According to r2SCAN+SOC, CuAu-type NiPt has a N(E) within ~0.2 eV of E_F of 1.028 states/eV per atom, a maximum site-projected spin moment of 0.887 Bohr magnetons and a magnitude of the largest atomic orbital magnetic moment of 0.069 Bohr magnetons. As measured, Ni0.5Pt0.5 (alloy, Fm-3m) has an ordered moment of 0.28 μB (for Ni, magnetic diffuse neutron scattering).
At the RPA@r2SCAN level, AgSnP [R3m] shows a formation enthalpy of 0.07 eV atom⁻¹.
According to r²SCAN, CuPt4Al5 [P4/m] has a V/N of 14.1 Å3/atom.
According to HISS+SOC, KTlSeS [Ima2] (+2.25% uniaxial strain along [010]) has a theoretical E_gap of 2.39 eV.
At the PET-OMat-S (machine-learned potential) level, CuGa3P2S2 [P-4m2] shows a V/N of 20.0 Å3/atom.
According to HSE, Ta2Mo [P-3m1] has a bulk elastic modulus of 231 GPa.
At the rev-vdW-DF2 level, TlHSe [P-1] shows a formation enthalpy of -0.06 eV atom⁻¹.
At the HSE level, K2ZrF6 [P-31m] shows a theoretical smallest direct gap of 9.262 eV, a VRH shear modulus G of 13.68 GPa, a VRH-averaged elastic modulus E of 35.67 GPa, an elastic tensor component C11 of 47.03 GPa, an elastic tensor component C12 of 21.83 GPa and an elastic tensor component C13 of 23.57 GPa.
According to SevenNet-0 (machine-learned potential), Sr2HfZrO6 [Pm] has a bulk elastic modulus of 38 GPa.
At the HSE03 level, V2PdSi2 [Immm] shows a N(E) within ~0.2 eV of E_F of 0.381 states/eV per atom.
At the HSE level, delafossite CuAlO2 [R-3m] (+1.6% uniaxial strain along [11-20]) shows a theoretical E_gap of 3.47 eV.
At the LDA level, SnGeSeTe [P21/m] shows a V/N of 26.4 Å3/atom.
At the GGA-PBEsol level, ordered Hf0.5Ti0.5O2 [I41md] (+1.2% uniaxial strain along [001]) shows an elastic strain energy of 1.949 meV atom⁻¹ and a σ_uniaxial (tensile > 0) of 4.537 GPa.
At the GGA-PBEsol level, BaPbTe2 [R-3m] shows a min. optical phonon freq. at Γ (imag. as negative) of 48.20 cm⁻¹, an average ε_∞ of 10.40, an average κ_L at room temperature of 1.560 W m-1 K-1, a phonon thermal conductivity perpendicular to the c-axis at room temperature of 1.511 W m-1 K-1, a c-axis phonon thermal conductivity κ_ph at room temperature of 1.659 W m-1 K-1 and a directionally averaged lattice thermal conductivity at room temperature without isotope scattering of 1.565 W m-1 K-1.
At the HSE level, Zn4Se2STe [Cm] (remark: doubtful: it includes the strain energy of another functional's geometry) shows an energy relative to the composition-weighted average of Zn4S3Te and Zn4Se3Te in their Cm forms of 5.384 meV atom⁻¹.
At the HSE level, In4AsPBi2 [I-4] (-0.75% biaxial strain in the (001) plane) shows a V/N of 31.8 Å3/atom.
According to HSE, V6Pd2CuAu [Amm2] (-3% uniaxial strain along [001], other dimensions held) has a theoretical E_gap of 0.00 eV.
At the DD-RSH-CAM level, Sc2S3 [R-3] (at 2 GPa) shows a theoretical E_gap of 2.76 eV. In experiments on Sc2S3 (Fddd) at ambient pressure, the band gap is 2.8 eV.
At the HSE level, Li3ClI2 [Imm2] shows a theoretical E_gap of 5.18 eV.
According to MACE-MPA-0 (machine-learned potential), HfSn3Zr4O2 [Fmmm] has a V/N of 20.1 Å3/atom.
At the optB86b-vdW level, GeSn6C [P3m1] shows a V/N of 29.0 Å3/atom.
According to r²SCAN, NiAs-type MgTe [P63/mmc] has a length of lattice vector a of 4.208 Å, a lattice parameter c of 6.865 Å, a density of 4.792 g/cm^3, an average nearest-neighbor distance ⟨d_NN⟩ of 2.975 Å and a mean nearest-neighbour (NN) distance of magnesium for a coordination number of 6 of 2.975 Å. As measured, MgTe (wurtzite, P63mc) has a density of 3.85 g/cm³.
According to PET-OMat-S (machine-learned potential), InAl4N2As3 [R3m] (remark: without LO-TO splitting) has a top zone-centre optical mode of 684 cm⁻¹.
At the HSE level, Sr2Ir2AlSi [P4mm] (-4.5% biaxial strain in the (001) plane, other dimensions held) shows a theoretical E_gap of 0.00 eV.